Calculated properties

HfSnSe2Te2 [P3m1] (at the lattice parameters of HfPtSe2Te2) was studied in r2SCAN+rVV10, where its average distance from each atom to its closest neighbor equals 2.745 Å and its average distance from the Sn site to its 6 nearest neighbors equals 2.789 Å. ScInAl2N4 [P2/m] (-2% biaxial strain in the (001) plane) was studied in DFT-PBE, where its volume per atom equals 10.0 Å³ per atom. PtNiGe2 [Pmc21] (-2% uniaxial strain parallel to [001]) was studied in PET-OMat-S (machine-learned potential), where its volume per atom equals 15.2 Å³ per atom. Within DFT-PBE, CuPt-ordered In0.5Ga0.5Sb (biaxially strained by -2.25% in the (0001) plane) is found to have an ε⊥ (normal to the (0001) plane) of 1.165 %. Cr2CoV6O18 [P-1] was studied in PBE+U, where its volume per atom equals 11.4 Å³ per atom. rock-salt ScSb [Fm-3m] was studied in PET-MAD-S 1.6 (machine-learned potential), where its volume per atom equals 25.6 Å³ per atom. Measurements on it find a volume of 24.87 Å³/atom (diffraction). In3AlO6 [R3] was studied in DFT-PBEsol (remark: without LO-TO splitting), where its top zone-centre optical mode equals 628 cm⁻¹. Within DFT (LDA), zinc-blende CdTe [F-43m] is found to have an electron effective mass m* of 0.05 mₑ. Experimentally, it has an electron mass of 0.096 m_e.